Calculated properties

* PtTeO (P4/mmm, #123): PBEsol bulk modulus 146 GPa
* CsCl-type MnPd, biaxial ε_∥ = +1.2%, (001) plane: PBEsol+SOC (remark: not the ground state) net magnetic moment μ 2.20 μB/atom
* MnAl12 (Im-3, #204): LDA calculated bandgap 0.00 eV
* CsLaSTe (R3m, #160), biaxial ε_∥ = -1.2%, (0001) plane: HSE06 calculated bandgap 2.22 eV
* HfMn2P2 (I4/mmm): RPA@r²SCAN (remark: doubtful: it includes the strain energy of another functional's geometry) heat of formation -0.73 eV/atom
* mercury(II) selenide (P3221, #154), ε_[1-100] = +2.4%, uniaxial: TASK average electron effective mass 0.53 mₑ [measured: unstrained HgSe (F-43m): electron mass 0.03 m_e (density-of-states)]
* MgPSe3 (R-3): rev-vdW-DF2 V/N 23.8 Å^3/atom [measured: volume 23.91 Å³/atom (diffraction)]
* BaIrGa2 (P63/mmc): r²SCAN heat of formation -0.60 eV/atom
* TiIr (P4/mmm), +1.6% uniaxial strain along [110]: r²SCAN average lateral strain -0.570 %
* PtNi (R-3m), spins ferromagnetic: LDA heat of formation -0.01 eV/atom [measured: PtNi (P4/mmm): formation enthalpy -19 kJ/mol (298 K, calorimetry)]
* Fe6CAs2 (P-31m, #162), at p = 10 GPa: MACE-MPA-0 (machine-learned potential) V/N 11.4 Å^3/atom
* Al2CoSn (P63/mmc, #194): MS-PBEl electronic DOS in a window of about ±0.2 eV centered on the Fermi energy 0.508 states/eV per atom
* AuIn4 (I41/a, #88): PET-OMat-S (machine-learned potential) V/N 25.6 Å^3/atom
* Os2Sb2TeS (P-1), -2.4% uniaxial strain along [010]: MACE-MPA-0+D3(BJ) (machine-learned potential) elastic strain energy 7.358 meV per atom, axial stress under uniaxial loading (tensile positive) -4.871 GPa
* SrAuGa (Pnma, #62): SevenNet-l3i5 (machine-learned potential) heat of formation -0.66 eV/atom
* C2H6Ca (P21/c, #14): HSE06+D3(BJ) (remark: doubtful: it includes the strain energy of another functional's geometry) heat of formation -0.24 eV/atom
* NbMo2Mn6Si3 (C2/m, #12): r²SCAN heat of formation -0.10 eV/atom
* SrBiFeNbO6 (R3, #146), biaxial ε_∥ = -1.5%, (0001) plane: PBEsol+U net magnetic moment μ 0.40 μB/atom
* paramontroseite vanadium(IV) oxide, ε_[001] = -2%, uniaxial: BEEF-vdW calculated bandgap 0.00 eV [measured: unstrained VO2 (phase not stated): band gap 0.6 eV (insulating phase)]
* Ti3Mo3CN5 (P3m1): PBEsol V/N 9.7 Å^3/atom
* zirconium monosulfide (P4/nmm, #129), uniaxially strained by +2% along [100], zero transverse strain: HSE06 electronic DOS in a window of about ±0.2 eV centered on the Fermi energy 0.490 states/eV per atom, mean Fermi speed 5.988 10⁵ m/s
* C9H6FNO3Se (P-1): r²SCAN+D3(BJ)-ATM (remark: without LO-TO splitting) highest Γ-point phonon frequency 3270 cm^-1
* ordered GeSe0.5Te0.5, atomically thin sheet, under an in-plane biaxial strain of +1.5%: r²SCAN (remark: doubtful: it relaxed to a cell whose proportions differ from the given one's by over 8%) IP 4.75 eV
* Cu2ZnGeSTe3 (Amm2, #38): PBEsol heat of formation -0.18 eV/atom